Simulation summary

r2SCAN meta-GGA gives Cs3MgH5 [I4/mcm] a formation energy of -0.32 eV per atom. When K2PtBr6 (Fm-3m) is measured, the formation enthalpy is -1021.3 kJ/mol (298 K). r2SCAN+rVV10 gives K2PtBr6 [R-3] a formation energy of -1.15 eV per atom. r2SCAN meta-GGA gives Ta3VOs2Ge3 [Ima2] a formation energy of -0.36 eV per atom. r2SCAN+rVV10 predicts that K2IrBr6 [I4/m] has a formation energy of -1.09 eV per atom. r2SCAN meta-GGA gives ThSbN [I4/mmm] a formation energy of -1.47 eV per atom. r2SCAN meta-GGA gives SbB3S6 [Cc] a formation energy of -0.45 eV per atom. r2SCAN meta-GGA predicts that Li6MgSn [Fm-3m] has a formation energy of -0.15 eV per atom. r2SCAN meta-GGA gives NaSr2Cd6 [I41/amd] a formation energy of -0.28 eV per atom. r2SCAN meta-GGA predicts that Li2ZnN2 [P42/nmc] has a formation energy of 0.13 eV per atom. HSE06 hybrid DFT gives TaON [I41md] a formation energy of -1.97 eV per atom. r2SCAN meta-GGA gives Sr2AuP [R-3m] a formation energy of -1.04 eV per atom. HSE06+D3 gives BiZnO2Cl [P4mm] a formation energy of -1.38 eV per atom. r2SCAN+rVV10 gives TiPO3F3 [P-1] a formation energy of -3.07 eV per atom. r2SCAN+rVV10 gives RbIn2NbSe6 [P1] a formation energy of -0.84 eV per atom. Experiment gives Ag2CO3 (P21/m) a formation enthalpy of -505.8 kJ/mol (298 K). optB86b-vdW gives Ag2CO3 [Cmcm] a formation energy of -0.78 eV per atom. Measurements on Cs2NaLaCl6 (Fm-3m) find a formation enthalpy of -2391 kJ/mol (ideal cryolite (elpasolite), cubic, single crystal, 298 K, solution calorimetry with thermochemical cycle). r2SCAN+rVV10 predicts that elpasolite Cs2NaLaCl6 has a formation energy of -2.53 eV per atom. r2SCAN meta-GGA predicts that RbLuF4 [P4/mmm] has a formation energy of -3.90 eV per atom. r2SCAN meta-GGA predicts that LaNiIr4 [Cmmm] has a formation energy of -0.31 eV per atom. r2SCAN meta-GGA predicts that LaSc(BO3)2 [R-3c] has a formation energy of -3.30 eV per atom. r2SCAN+rVV10 gives Cs4CoTe2I2 [Immm] a formation energy of -1.20 eV per atom. r2SCAN meta-GGA predicts that NaLi(BF4)2 [C2/m] has a formation energy of -3.18 eV per atom. r2SCAN meta-GGA predicts that LiEu2N [R-3m] has a formation energy of -0.65 eV per atom. DFT (PBE) predicts that CrV2N3 [P-62m] has a formation energy of -0.95 eV per atom. r2SCAN meta-GGA predicts that Lu3PdPt2Sn3 [P-62m] has a formation energy of -1.06 eV per atom. r2SCAN+rVV10 predicts that Bi2MnO3F3 [Pc] has a formation energy of -2.16 eV per atom. DFT (PBEsol) predicts that AgHCl3 [Pnma] has a formation energy of -0.43 eV per atom. HSE06 hybrid DFT predicts that NaP [P212121] has a formation energy of -0.44 eV per atom. r2SCAN meta-GGA gives YCo4Ge2 [P42/mnm] a formation energy of -0.30 eV per atom. r2SCAN meta-GGA gives TlPaF6 [R-3] a formation energy of -3.55 eV per atom. r2SCAN+rVV10 predicts that CuF [F-43m] has a formation energy of -0.92 eV per atom. r2SCAN+U gives RbFeO2 [P41212] a formation energy of -1.77 eV per atom. r2SCAN meta-GGA predicts that Cs2CaVF6 [Fm-3m] has a formation energy of -3.41 eV per atom.